Computed values

Compound  Symmetry  System  Method  Calculated band gap [eV]  measured
ScAl3N4  P3m1  -  DFT-HSE06  4.33  -
In2MnMgF6  Fm-3m  -  DFT-HSE06  3.85  -
Ti2SnO6  P-31m  -  revTPSS  1.94  -
Cu2CdSnSSe3  Cm  +3% uniaxial strain along [010], other dimensions held  HISS  1.23  -
ZrMo2O8  Pmn21  -1% uniaxial strain along [001]  DD-RSH-CAM  6.40  -
NbIr  P4/mmm  +0.8% biaxial strain in the (110) plane  vdW-DF-cx  0.00  unstrained NbIr (phase not stated): band gap = 0 eV (a metal, no gap)
Al3P2Sb  Imm2  -  HSE03  1.13  -
Mo3WIr2Cu2  C222  -  TM  0.00  -
beta-BeO  -  -  TASK  9.54  BeO (wurtzite, P63mc): band gap = 10.6 eV
GaAl3AsSb3  Amm2  -  DFT-HSE06  0.50  -
Al4PAs3  Amm2  at 2 GPa  DFT-r2SCAN  1.60  -
SrInAlTe4  P4/nbm  -  DD-r²SCANH  1.79  -
HgAlSI  P3m1  -  DFT-HSE06  1.51  -
HgO  P63mc  -  HSE12s  0.00  HgO (Pnma): band gap = 1.9 eV (powder)
α-Bi2SeO5  -  -  rVV10  2.66  -
ZrFeRhGa  F-43m  -  MS-PBEl  0.25  -